DFT results

half-Heusler lithium zinc phosphide
functional: hybrid DFT (HSE06)
Heyd–Scuseria–Ernzerhof (HSE06) bulk modulus B: 69 GPa
G_HSE06: 56 GPa
modulus of elasticity (HSE06): 132 GPa

PbGe2O6 [P-31m]
functional: hybrid DFT (HSE06)
Heyd–Scuseria–Ernzerhof (HSE06) bulk modulus B: 202 GPa
G_HSE06: 102 GPa
modulus of elasticity (HSE06): 262 GPa

SnCdAg2Se4 [I-4]
functional: hybrid DFT (HSE06)
Heyd–Scuseria–Ernzerhof (HSE06) bulk modulus B: 46 GPa
G_HSE06: 14 GPa
modulus of elasticity (HSE06): 39 GPa

Bi2O3 (bismuth oxide) [P-3m1]
functional: hybrid DFT (HSE06)
Heyd–Scuseria–Ernzerhof (HSE06) bulk modulus B: 129 GPa
G_HSE06: 26 GPa
modulus of elasticity (HSE06): 73 GPa
experimental value: Bi2O3 (alpha, monoclinic, P21/c): bulk modulus = 85.4 GPa (powder, 300 K, high-pressure synchrotron XRD); Bi2O3 (β (tetragonal)): Young's modulus = 90 GPa (490 nm film on fused quartz, (021) oriented, nanoindentation)

CsAsTeO6 [P312]
functional: hybrid DFT (HSE06)
Heyd–Scuseria–Ernzerhof (HSE06) bulk modulus B: 63 GPa
G_HSE06: 30 GPa
modulus of elasticity (HSE06): 77 GPa

AlPt2KO6 [P-31m]
functional: hybrid DFT (HSE06)
Heyd–Scuseria–Ernzerhof (HSE06) bulk modulus B: 66 GPa
G_HSE06: 33 GPa
modulus of elasticity (HSE06): 84 GPa

rosiaite-type strontium metaantimonate
functional: hybrid DFT (HSE06)
Heyd–Scuseria–Ernzerhof (HSE06) bulk modulus B: 102 GPa
G_HSE06: 51 GPa
modulus of elasticity (HSE06): 130 GPa

CuIrS3 [Cmc21]
functional: hybrid DFT (HSE06)
Heyd–Scuseria–Ernzerhof (HSE06) bulk modulus B: 134 GPa
G_HSE06: 63 GPa
modulus of elasticity (HSE06): 163 GPa